Ga2Te3 in Cc
functional: PET-MAD-S 1.6 (machine-learned potential)
V/N: 32.0 A^3/atom

La3TiAl2O9 in Cmmm, No. 65, (001) biaxial strain, ε = -0.8%
functional: GGA-PBEsol
V/N: 11.1 A^3/atom

WMo2Pt6 in C2/m, No. 12, uniaxially strained by -1.6% along [001]
functional: PET-OMat-S (machine-learned potential)
V/N: 15.3 A^3/atom

Ga4AsN3 in P-43m, No. 215
functional: GGA-PBE
V/N: 14.7 A^3/atom

Pb2ZrTiO6 in P4/mmm, No. 123
functional: SevenNet-0 (machine-learned potential)
V/N: 13.8 A^3/atom

TaNbO4 in Cmmm, No. 65, pressurized to 5 GPa
functional: MACE-MPA-0 (machine-learned potential)
V/N: 11.9 A^3/atom

α-Rb2Te
functional: MACE-MPA-0 (machine-learned potential)
V/N: 47.1 A^3/atom

Cu2NiSe3 in P-6m2, No. 187, pressurized to 1.5 GPa
functional: GGA-PBE
V/N: 19.6 A^3/atom

PbTeO3 in P21/m, No. 11, uniaxially strained by -1% along [010]
functional: SevenNet-0 (machine-learned potential)
V/N: 18.0 A^3/atom
experiment: unstrained PbTeO3 (C2/c): volume = 17.79 Å³/atom (diffraction)

BaAl4 in I4/mmm
functional: GGA-PBEsol
V/N: 22.9 A^3/atom

GeSiO4 in F-43m, at 5 GPa
functional: PBE+SOC
V/N: 18.5 A^3/atom

D022 Mn3Ga in I4/mmm, No. 139, uniaxially strained by +2% along [100]
functional: GGA-PBEsol
V/N: 12.1 A^3/atom